DFT results

Within GGA-PBEsol, Si4TaTi2V in Pmmm is found to have a lowest optical phonon at the zone centre (negative if imaginary) of 62.97 cm⁻¹.
hcp Ir was studied in GGA-PBEsol, where its lowest optical phonon at the zone centre (negative if imaginary) equals 125.5 cm⁻¹.
Within PW91, alpha-alane (AlH3) (at 4.5 GPa) is found to have a lowest optical phonon at the zone centre (negative if imaginary) of 303.7 cm⁻¹.
N4Si3 in Fd-3m (on the lattice of Ge3N4) was studied in GGA-PBEsol, where its lowest optical phonon at the zone centre (negative if imaginary) equals 238.9 cm⁻¹, its mean electronic relative permittivity equals 6.140, its long-wavelength refractive index (mean over directions) equals 2.478 and its birefringence (extraordinary less ordinary index) equals 0.000. In experiments on unstrained N4Si3 (amorphous), the electronic permittivity is 4.2 and the refractive index is 2 (transparent range).
Within r2SCAN+rVV10, 2H-WS2 in P63/mmc is found to have a lowest optical phonon at the zone centre (negative if imaginary) of 25.17 cm⁻¹.
Within PET-MAD-S 1.6 (machine-learned potential), MoP in P-6m2 is found to have a lowest optical phonon at the zone centre (negative if imaginary) of 342.4 cm⁻¹.
PtS2 in P-3m1 was studied in MACE-MPA-0+D3(BJ) (machine-learned potential) (remark: doubtful: it relaxed to a cell whose proportions differ from the given one's by over 8%), where its lowest optical phonon at the zone centre (negative if imaginary) equals 276.8 cm⁻¹.
BaO6PbSn2 in P4/mmm was studied in GGA-PBEsol, where its lowest optical phonon at the zone centre (negative if imaginary) equals -83.18 cm⁻¹.
lithium niobate-type MgO3Ti was studied in r2SCAN+rVV10, where its lowest optical phonon at the zone centre (negative if imaginary) equals 252.6 cm⁻¹.
Within LDA, tetragonal perovskite BaO3Ti (remark: doubtful) is found to have a lowest optical phonon at the zone centre (negative if imaginary) of -73.68 cm⁻¹ and a birefringence (extraordinary less ordinary index) of -0.084. Experiment gives it a size of the birefringence of 0.07 (single crystal).
A sheet of HfSTe (+0.5% biaxial strain in its plane) was studied in GGA-PBE, where its lowest optical phonon at the zone centre (negative if imaginary) equals 85.45 cm⁻¹.
w-AsB (+1% biaxial strain in the (0001) plane) was studied in GGA-PBE, where its lowest optical phonon at the zone centre (negative if imaginary) equals 132.2 cm⁻¹, its mean electronic relative permittivity equals 9.747 and its long-wavelength refractive index (mean over directions) equals 3.122. Measurements on unstrained AsB (F-43m) find a refractive index of 3.04 (at 908 nm, Fabry-Perot interference).
Within MACE-MPA-0+D3(BJ) (machine-learned potential), MoSe4Te4W3 in Cm is found to have a lowest optical phonon at the zone centre (negative if imaginary) of 20.67 cm⁻¹.
Within GGA-PBEsol, AlN8ScY6 in C2/m is found to have a lowest optical phonon at the zone centre (negative if imaginary) of -38.17 cm⁻¹.
hcp Li in P63/mmc (+3.6% shear strain between [11-20] and [1-100]) was studied in PET-OMat-S (machine-learned potential), where its lowest optical phonon at the zone centre (negative if imaginary) equals 129.4 cm⁻¹.
O6Pb2SnTi in P4mm was studied in GGA-PBEsol, where its lowest optical phonon at the zone centre (negative if imaginary) equals -90.68 cm⁻¹, its mean electronic relative permittivity equals 6.767, its long-wavelength refractive index (mean over directions) equals 2.601 and its birefringence (extraordinary less ordinary index) equals -0.073.
Within r²SCAN, GeO4Sn in F-43m is found to have a lowest optical phonon at the zone centre (negative if imaginary) of -132.8 cm⁻¹.
lonsdaleite (C) in P63/mmc was studied in SevenNet-l3i5 (machine-learned potential), where its lowest optical phonon at the zone centre (negative if imaginary) equals 508.7 cm⁻¹.
Within GGA-PBE, MgCdSSe in P3m1 (-1.2% biaxial strain in the (10-10) plane) is found to have a lowest optical phonon at the zone centre (negative if imaginary) of 57.21 cm⁻¹, a mean electronic relative permittivity of 5.432 and a long-wavelength refractive index (mean over directions) of 2.331.
Mg2ZnGe in Cmcm was studied in SevenNet-0 (machine-learned potential) (remark: doubtful: it relaxed to a cell whose proportions differ from the given one's by over 8%), where its lowest optical phonon at the zone centre (negative if imaginary) equals 55.75 cm⁻¹.
Within LDA, Ge5Si5Sn2 in P3m1 is found to have a lowest optical phonon at the zone centre (negative if imaginary) of 39.70 cm⁻¹.
Within GGA-PBE, HfSi2V in Pmmm is found to have a lowest optical phonon at the zone centre (negative if imaginary) of -78.05 cm⁻¹.
Within SevenNet-0 (machine-learned potential), an atomically thin sheet of Te2Ti is found to have a lowest optical phonon at the zone centre (negative if imaginary) of 63.92 cm⁻¹.
GaInN2 in P-4m2 (+3.6% shear strain between [110] and [001]) was studied in PET-OMat-S (machine-learned potential), where its lowest optical phonon at the zone centre (negative if imaginary) equals 143.5 cm⁻¹.
Within GGA-PBE, LiNPb in P42/mmc (remark: doubtful) is found to have a lowest optical phonon at the zone centre (negative if imaginary) of -83.94 cm⁻¹.
PW in P-6m2 was studied in r²SCAN, where its lowest optical phonon at the zone centre (negative if imaginary) equals 395.1 cm⁻¹.
Within PET-OMAD-S (machine-learned potential), GaHgInTe4 in I-4 (+1.5% biaxial strain in the (001) plane) is found to have a lowest optical phonon at the zone centre (negative if imaginary) of 39.35 cm⁻¹.
Ni3O6Se in R3 was studied in PET-OMat-S (machine-learned potential), where its lowest optical phonon at the zone centre (negative if imaginary) equals 162.1 cm⁻¹.
HgMoTa2 in Fm-3m was studied in PET-MAD-S 1.6 (machine-learned potential), where its lowest optical phonon at the zone centre (negative if imaginary) equals 117.1 cm⁻¹.
Within PET-OMat-S (machine-learned potential), AuMgN in F-43m is found to have a lowest optical phonon at the zone centre (negative if imaginary) of -240.5 cm⁻¹.
Within optB88-vdW, C15 Zn2Zr in Fd-3m is found to have a lowest optical phonon at the zone centre (negative if imaginary) of 111.3 cm⁻¹.
Within PET-OMat-S+D3(BJ) (machine-learned potential), In2SSe2 in P-3m1 is found to have a lowest optical phonon at the zone centre (negative if imaginary) of -103.0 cm⁻¹.